Simulation summary

When rock-salt strontium monoselenide (space group Fm-3m) is calculated with PBE+D3 (remark: of the electrons alone, at long wavelengths), the refractive index is 2.29 and the birefringence is 0.000. When SrSe (Fm-3m) is measured, the refractive index is 2.22 (at 589 nm). When orthorhombic dibarium silicate (space group Pnma) (geometry optimized with r2SCAN) is calculated with PBE0, the calculated band gap is 7.2 eV. We ran r²SCAN+D3 on D022 vanadium trialuminide and found that its spin moment of V is 0.00 μB. We ran BEEF-vdW on alpha-indium monochloride (space group P2_13) and found that its volume is 34 Å³ per atom. When InCl (P213) is measured, the volume is 29.56 Å³/atom (diffraction). When orthorhombic samarium monoaluminate is calculated with vdW-DF3-opt2, the energy of formation is -3.5 eV per atom. As measured, it has a formation enthalpy of -1790 kJ/mol (perovskite, 298 K). We ran HSE06+D3 on Nb4AlC3 (space group P63/mmc) and found that its lattice constant a is 3.094 Å and its lattice constant c is 23.790 Å. Experiment gives Nb4AlC3 (P63/mmc) a = 3.13, c = 24.12 Å. When chromium germanium carbide MAX phase (space group P6_3/mmc) is calculated with SCAN, the spin moment of Cr is 1.96 μB. When Tl2Ba2CaCu2O8 (space group I4/mmm) is calculated with HSE06+D3, the calculated band gap is 1.1 eV. We ran PBE0 on hP12-WB2 (space group P63/mmc) and found that its bulk modulus is 350 GPa. When WB2 (P63/mmc) is measured, the bulk modulus is 349 GPa (powder, ultrasonic). We ran CAM-B3LYP on zinc-blende boron monophosphide (geometry optimized with r2SCAN) and found that its calculated band gap is 4.9 eV. In the lab, it shows a band gap of 2.1 eV. We ran HSEsol on pyromorphite (lead chloride phosphate) and found that its calculated band gap is 4.5 eV. We ran vdW-DF3-opt2 on B2 titanium nickelide and found that its isotropic shear modulus is 26.6 GPa, its isotropic Young's modulus is 75.8 GPa, its isotropic Poisson's ratio is 0.427, its elastic constant C11 is 187 GPa, its elastic constant C12 is 165 GPa and its elastic constant C13 is 165 GPa. As measured, it has a Young's modulus of 83 GPa (austenite, approximate), a Poisson's ratio of 0.33 (austenite, typical value for wire), a C11 of 180 GPa (B2) and a C12 of 150 GPa (B2). As measured, TiNi (phase not stated) has a shear modulus of 27 GPa (parent (austenite) phase).